Computed values

We ran LAK on Co3RhAl4 (space group Im-3m) and found that its calculated band gap E<sub>g</sub> is 0.00 eV.

When Fe<sub>2</sub>WZrSi<sub>2</sub> (space group Pm) is calculated with PBE, the a-axis lattice constant is 6.349 Å, the b-axis lattice constant is 3.692 Å, the length of lattice vector c is 10.60 Å and the conventional unit-cell parameter β is 90.70 deg.

We ran r2SCAN on Cd<sub>6</sub>TeS<sub>3</sub>Se<sub>2</sub> (space group Cm) and found that its a-axis lattice constant is 15.87 Å, its b-axis lattice constant is 4.307 Å, its length of lattice vector c is 10.21 Å, its D<sub>calc</sub> is 5.215 g/cm3, its average distance from each atom to its closest neighbor is 2.600 Å and its conventional unit-cell parameter β is 105.4 deg.

We ran LDA on NbWO5 (space group I4mm) (on the lattice of TiWO5) and found that its mean density of states in a window of roughly ±0.2 eV centred on E<sub>F</sub> is 0.252 states/eV per atom.

We ran PET-OMAD-S (machine-learned potential) on K2NiF4-type HfSr<sub>2</sub>O<sub>4</sub> (uniaxial strain ε = +1% along [100]) and found that its energy relative to the unstrained structure is 1.110 meV per atom and its tension-positive uniaxial stress is 2.373 GPa.

We ran PBE+D3(BJ) on beta-Ge3N4 (space group P63/m) and found that its E − E(I-43d) is -32.82 meV per atom.

We ran SevenNet-l3i5 (machine-learned potential) on Al<sub>2</sub>LuLaO<sub>6</sub> (space group P-3m1) and found that its formation energy is -3.18 eV/atom.

We ran PBEsol on InScN<sub>2</sub> (space group P-4m2) (remark: without LO-TO splitting) and found that its highest Γ-point phonon frequency is 588 1/cm.

As measured, TiO2 (anatase, I41/amd) has a smallest direct gap of 3.98 eV (experiment quoted from earlier work). We ran PBEsol on TiO<sub>2</sub> (space group P1) and found that its calculated minimum direct energy gap is 3.653 eV.

When Pb3HgVP4 (space group P-43m) (at 2 GPa) is calculated with PBE (remark: doubtful), the mean density of states in a window of roughly ±0.2 eV centred on E<sub>F</sub> is 0.464 states/eV per atom.

We ran PBEsol on Sn<sub>2</sub>Ag<sub>3</sub>Cu<sub>3</sub> (space group Pm) and found that its first-shell ⟨d⟩ at the Cu site is 2.612 Å.

We ran PBEsol on a freestanding sheet of MoPtS<sub>4</sub> and found that its vacuum work function is 5.27 eV.